Simulation summary

C3 N1 Si2 Ti8 [No. 8] | LDA | volume 12.0 Å³ per atom
S1 Sb1 Sc1 Se2 [No. 6] | r²SCAN+rVV10 | volume 25.3 Å³ per atom
PbFCl-type BaFI | AM05 | volume 29.0 Å³ per atom [observed: volume 28.74 Å³/atom (diffraction)]
Hf1 Mg1 Ni2 [No. 123] | r²SCAN | volume 14.7 Å³ per atom
Hf4TiSSe9 [Cm] | PET-OMAD-S+D3(BJ) (machine-learned potential) | volume 21.6 Å³ per atom
CoAuCu4Sn6 [C2/m] | SevenNet-0 (machine-learned potential) | volume 19.7 Å³ per atom
HfGa3 [Fmmm] | MACE-MPA-0 (machine-learned potential) | volume 17.1 Å³ per atom [observed: HfGa3 (I4/mmm): volume 17.01 Å³/atom (diffraction)]
Au1 O2 Y1 [No. 194] | MACE-MPA-0+D3(BJ) (machine-learned potential) | volume 16.7 Å³ per atom